Computed values

Formula & Space group & Theory & Volume per atom [Å^3/atom] & experiment \\
\hline
LiTaIr2 & Fm-3m & r²SCAN & 14.3 & - \\
BeCr$_2$S$_4$ & Fd$\bar{3}$m & r²SCAN & 16.2 & - \\
LiAg2SbS4 & I-42m & r²SCAN & 23.6 & - \\
SnGeTe$_2$ & Cm & r²SCAN & 30.7 & - \\
Sn9W4S23 & P3 & HSE06+D3 & 21.4 & - \\
KInSb$_4$ & Pnma & HSEsol & 34.4 & - \\
ScZnGaGe & Pmmm & r²SCAN & 16.8 & - \\
olivine-type Mn$_2$SiS$_4$ & - & r²SCAN & 19.7 & volume 20.00 Å³/atom (diffraction) \\
Li3Mo2N4 & R-3m & r²SCAN & 9.1 & - \\
LiRuGa$_2$ & Fm$\bar{3}$m & r²SCAN & 13.5 & volume 14.03 Å³/atom (diffraction) \\
IrO2 & Pbcn & PBEsol & 10.4 & IrO2 (P42/mnm): volume 10.68 Å³/atom (diffraction) \\
BiPo$_5$Te$_4$ & R$\bar{3}$m & r2SCAN+rVV10 & 34.6 & - \\